| compound | symmetry | system | functional | volume [Å³ per atom] | measured |
|---|---|---|---|---|---|
| PbHgBa | C2/m | - | r2SCAN+rVV10 | 32.5 | - |
| CaGa2O4 | P21/c | - | DFT-r2SCAN | 13.2 | volume 13.29 Å³/atom (diffraction) |
| Ga11Si36C36BiN12 | Cm | - | DFT-r2SCAN | 10.7 | - |
| PbSbO2I | I4mm | - | HSE06+D3 | 20.3 | - |
| chalcopyrite silver aluminium telluride | - | - | DFT-r2SCAN | 30.7 | volume 29.31 Å³/atom (diffraction) |
| Pt2Sr2Si | C2/c | - | r2SCAN+rVV10 | 22.7 | - |
| TaW3B4 | Pmm2 | - | DFT-r2SCAN | 10.6 | - |
| holmium pentaphosphide | P21/m | - | DFT-r2SCAN | 20.2 | - |
| HgAgS | P21/c | - | DFT-r2SCAN | 23.9 | - |
| Al7Ga24ScN32 | P1 | - | r2SCANh | 11.2 | - |
| Ta63N64Po | Fm-3m | non-spin-polarized | DFT-r2SCAN | 10.8 | - |
| SnAl2Ga3La3O14 | P321 | - | DFT-r2SCAN | 13.1 | - |
| Nb7Al9 | P4/mmm | - | DFT-r2SCAN | 16.5 | - |
| LaCo2GeC | Cmcm | - | DFT-r2SCAN | 14.9 | - |
| silicon monotelluride | R3m | - | optB86b-vdW | 25.1 | - |
| CuSr2O2Cl | R-3m | - | DFT-r2SCAN | 21.3 | CuSr2O2Cl (P3121): volume 21.34 Å³/atom (diffraction) |
| Tm2O2(CN2) | P-3m1 | - | DFT-r2SCAN | 13.2 | - |
| CrLuO4 | I41/a | - | r2SCAN+U | 11.2 | CrLuO4 (I41/amd): volume 12.76 Å³/atom (diffraction) |
| CuTa | P4/nmm | - | r2SCAN+rVV10 | 14.7 | - |
| InAsSe | Cmcm | - | r2SCAN+rVV10 | 28.9 | - |
| AlBe4Ir | F-43m | - | r2SCAN+rVV10 | 9.4 | - |
| Ge3AsP2 | C2/m | - | r2SCAN+rVV10 | 22.2 | - |
| ordered Hg0.2Cd0.8S | R3m | - | r2SCAN+rVV10 | 25.1 | - |
| NiSnP | Pbca | - | DFT-r2SCAN | 16.7 | - |